monoclinic Co4Li3SbO8 in C2/m was studied in r2SCAN, where its total magnetic moment per atom equals 0.00 Bohr magnetons per atom.
In experiments on HgO (Pnma), the bulk modulus is 44 GPa. trigonal HgO in P3_121 was studied in PBE, where its bulk modulus equals 18 GPa.
Within PBEsol, rhombohedral Ti3HfC3N in R3m (-1% biaxial strain in the (0001) plane) is found to have a strain component in the direction normal to (0001) of 0.521 %.
GaAlB2N4 in P1 (P1 order with 54% unlike pairs) was studied in PET-MAD-S 1.6 (machine-learned potential), where its mean atomic volume equals 8.5 Å3/atom.
Experiment gives unstrained Ge (Fd-3m) a volume of 22.63 Å³/atom (298 K, diffraction). Within PET-MAD-S 1.6 (machine-learned potential), hexagonal-diamond Ge (-2.4% biaxial strain in the (0001) plane) is found to have a mean atomic volume of 22.1 Å3/atom.
Experimentally, ZnO (P63mc) has a highest zone-centre phonon of 551.7 cm⁻¹ (single crystal, 10 K, inelastic neutron scattering). zinc-blende ZnO was studied in PBEsol (remark: without LO-TO splitting), where its highest optical phonon frequency at Γ equals 385 cm^-1.
In experiments on unstrained AlH3 (R-3c), the optical gap is 3.72 eV (powder, UV-vis diffuse reflectance absorption edge). Within vdW-DF, γ-AlH3 (+2% uniaxial strain along [100], other dimensions held) is found to have a computed direct gap Eg,dir of 3.539 eV.
tetragonal Ti2ZrPb3O9 in P4mm was studied in SevenNet-l3i5 (machine-learned potential) (remark: without LO-TO splitting), where its highest optical phonon frequency at Γ equals 895 cm^-1.
cubic Fe4ScGd in F-43m (at 3 GPa) was studied in MACE-MPA-0 (machine-learned potential) (remark: not the ground state), where its mean atomic volume equals 14.9 Å3/atom.
orthorhombic MoWLa2N6 in Pmm2 (+2.4% uniaxial strain along [010], other dimensions held) was studied in RPBE, where its computed Eg equals 0.00 eV.
Within PET-OMAD-S (machine-learned potential), cubic InAuCs2Br6 in Fm-3m is found to have a mean atomic volume of 32.4 Å3/atom.
tetragonal ZrTi2Sr3O9 in P4/mmm (at 8 GPa) was studied in PBE, where its length of lattice vector a equals 3.975 Å, its c-axis length equals 11.83 Å, its crystallographic density Dx equals 5.273 g/cm³, its mean NN distance equals 2.113 Å, its min. Ti–1NN distance equals 1.904 Å and its maximum distance from Ti to its first-shell neighbors equals 1.988 Å.
tetragonal TiZr2SiO8 in I-4m2 was studied in PBE, where its electron effective mass m* equals 1.61 m_0.
paraelectric NbLiO3 (at 4 GPa) was studied in PBE (remark: doubtful), where its directionally averaged hole effective mass (harmonic mean) equals 1.734 m_0.
tetragonal ZrHf2O6 in I4/mmm (at 8 GPa) was studied in PBE, where its computed Eg equals 3.81 eV.
Ga4P3Sb in Amm2 (on the lattice of Ga4P3As) was studied in MACE-MPA-0 (machine-learned potential), where its lowest ω_opt(Γ) (< 0 if imaginary) equals 51.78 cm^-1.
Within RPBE, tetragonal NbZr2HfO8 in P-4m2 (+3% uniaxial strain along [100]) (remark: doubtful) is found to have an electronic DOS in a window of about ±0.4 eV centered on the Fermi energy of 0.254 states/eV per atom.
A two-dimensional structure of MoSe2 (+2% uniaxial strain in its plane, at right angles to a shortest lattice vector) was studied in optB86b-vdW, where its lowest ω_opt(Γ) (< 0 if imaginary) equals 161.9 cm^-1.
Within PBE0@PBE, LiC in Immm (-1.5% biaxial strain in the (100) plane) is found to have a computed Eg of 5.44 eV.
trigonal Zn2MgO3 in P3m1 was studied in PBEsol, where its lowest ω_opt(Γ) (< 0 if imaginary) equals 82.95 cm^-1.
Within revTPSS, InSb (+1.5% biaxial strain in the (001) plane) is found to have a strain energy of 2.008 meV atom⁻¹ and a mean biaxial stress (tension positive) of 0.780 GPa.
Experimentally, VC (Fm-3m) has a volume of 9.14 Å³/atom (diffraction). rock-salt VC was studied in PBEsol, where its mean atomic volume equals 8.8 Å3/atom.
orthorhombic WTiO4 in Cmmm (on the lattice of NbWO4) was studied in PBE (remark: doubtful), where its electronic DOS in a window of about ±0.2 eV centered on the Fermi energy equals 0.634 states/eV per atom.
Within PBEsol, tetragonal PbSn3Cd4 in I-42m (on the lattice of In4Sn3Pb) is found to have an electronic DOS in a window of about ±0.2 eV centered on the Fermi energy of 0.597 states/eV per atom.
Within PBE, a two-dimensional structure of VSSe (-1% biaxial strain in its plane) (remark: doubtful) is found to have a VBM depth below vacuum of 5.85 eV.
Within LDA, tetragonal NbZrO4 in P-4m2 is found to have an electronic DOS in a window of about ±0.2 eV centered on the Fermi energy of 0.636 states/eV per atom.
Within SevenNet-l3i5+D3(BJ) (machine-learned potential), trigonal GaIn3Te2Se2 in P3m1 is found to have an elastic stiffness coefficient c44 of 5.41 GPa and a Poisson's ratio from the Hill-averaged bulk and shear moduli of 0.343.
trigonal Al2InSb3 in P3m1 was studied in r2SCAN, where its mean atomic volume equals 31.3 Å3/atom.
Within SevenNet-0 (machine-learned potential), orthorhombic Sn8CuAu in C222 (-1% uniaxial strain along [010]) is found to have a strain energy of 0.208 meV atom⁻¹ and a stress along the uniaxial loading direction (positive for tension) of -0.250 GPa.
hexagonal Ga2TeS in P-6m2 (-0.75% biaxial strain in the (0001) plane) was studied in PBE+D3(BJ), where its length of lattice vector a equals 3.820 Å, its c-axis length equals 16.08 Å, its crystallographic density Dx equals 4.888 g/cm³, its mean NN distance equals 2.465 Å, its min. S–1NN distance equals 2.412 Å and its maximum distance from S to its first-shell neighbors equals 2.412 Å.
Within rVV10, rhombohedral B6N5Sb in R32 is found to have a crystallographic density Dx of 3.013 g/cm³, a mean NN distance of 1.552 Å, a length of lattice vector a of 4.752 Å, a c-axis length of 21.70 Å and an avg. NN distance at the Sb site (3 neighbors) of 1.965 Å.
PbSnPBi in R3m was studied in PBEsol, where its electronic DOS in a window of about ±0.2 eV centered on the Fermi energy equals 0.410 states/eV per atom and its Fermi-surface average of vF equals 7.049 10⁵ m/s.